DFT results

MACE-MPA-0 (machine-learned potential) run on ordered Ta0.5Nb0.5Co3 (space group P4/mmm, No. 123) (remark: without LO-TO splitting) finished: ω_max(Γ) = 240 cm⁻¹
GFN1-xTB (tight binding) run on WMoSe4, sheet, +0.75% uniaxial strain along a shortest lattice vector finished: electron band mass = 0.57 m0
HSE06+D3(BJ) run on KLaO2 (space group R-3m, No. 166), at 10 GPa finished: theoretical band gap = 2.49 eV
PBEsol run on HfCo6Ge6 (space group P6/mmm), +1.2% biaxial strain in the (0001) plane finished: lattice parameter a = 5.039 Å, lattice parameter c = 7.637 Å, ρ = 9.571 g/cm^3, average nearest-neighbor distance = 2.421 Å, smallest first-neighbour distance of hafnium = 2.594 Å, maximum distance from Hf to its first-shell neighbors = 3.158 Å
LDA run on lanarkite-type MoPb2O5, -2% uniaxial strain along [010] finished: atomic volume = 15.9 Å³/atom [measured: unstrained MoPb2O5 (C2/m): volume = 17.19 Å³/atom (293 K, diffraction)]
MACE-MPA-0+D3(BJ) (machine-learned potential) run on MgGeN2 (space group R3m, No. 160), -0.8% biaxial strain in the (0001) plane finished: atomic volume = 12.0 Å³/atom
PBEsol run on Hf2LaKO6 (space group P4/mmm, No. 123) (remark: doubtful) finished: hole effective mass (harmonic mean over directions) = 1.533 m0
PBEsol run on MgScCH (space group P4/mmm, No. 123) finished: lowest zone-centre optic mode frequency (negative when imaginary) = 178.9 cm⁻¹
PET-OMat-S (machine-learned potential) run on TiRhAl2 (space group R-3m) finished: formation energy per atom = -0.44 eV/atom
r²SCAN run on Mn2K3F7 (space group I4/mmm, No. 139) finished: largest local magnetic moment (spin contribution) = 4.590 μB
PBEsol run on TiNbHfO6 (space group P3m1, No. 156) finished: net magnetization = 0.11 μB/atom
rev-vdW-DF2 run on ordered Sn0.5Ge0.5S0.5Se0.5 (space group Pm, No. 6) finished: atomic volume = 24.2 Å³/atom
PBE+U run on NiNa2SiO4 (space group Pc, No. 7) finished: theoretical Eg sampled on the k-grid (possibly larger than the full-zone gap, set to 0 when less than 0.1 eV) = 3.17 eV
r²SCAN run on Al2InLuAs4 (space group P4/mmm, No. 123) finished: ρ = 6.375 g/cm^3, average nearest-neighbor distance = 2.742 Å, lattice parameter a = 3.891 Å, lattice parameter c = 11.07 Å, mean distance between the lutetium site and the 6 closest atoms = 2.770 Å
r²SCAN run on CoCl2, two-dimensional structure, +1% uniaxial strain in its plane, at right angles to a shortest lattice vector finished: E_vac − E_VBM = 6.99 eV
PET-MAD-S 1.6 (machine-learned potential) run on ZnSiN2 (space group P3m1, No. 156) finished: atomic volume = 10.4 Å³/atom
r²SCAN run on RbK3V2F12 (space group P-4m2) finished: net magnetization = 0.11 μB/atom
PBE run on hexagonal ZnS finished: theoretical band gap = 2.28 eV [measured: band gap = 3.91 eV (2H, 2 K, gap at Gamma)]
PBEsol run on ordered Ga0.5Al0.5Ru (space group Fm-3m, No. 225), on the lattice of GaNi2Al finished: mean density of states in a window of roughly ±0.2 eV centred on EF = 0.693 states/eV per atom, Fermi-surface average of vF = 5.736 10⁵ m/s, Hill shear modulus = 164.0 GPa, VRH Young's modulus = 429.4 GPa, C11 = 531.6 GPa, C12 = 297.2 GPa
PBEsol run on Co3Ir (space group Pmm2) finished: atomic volume = 11.5 Å³/atom
PBE+D3(BJ) run on WMo3S4Se4 (space group Cm), +1.5% uniaxial strain along [001] finished: electron band mass = 0.58 m0
PET-MAD-S 1.6 (machine-learned potential) run on cubic TiBaO3 (space group Pm-3m, No. 221), +3.38% shear strain between [001] and [110] finished: strain energy Es = 5.789 meV per atom, shearing stress (τ) = 4.280 GPa
PBEsol run on Si4C3Ge (space group Amm2) finished: mean density of states in a window of roughly ±0.2 eV centred on EF = 0.110 states/eV per atom
SCAN run on La3Si2 (space group P4/mbm, No. 127) finished: atomic volume = 28.0 Å³/atom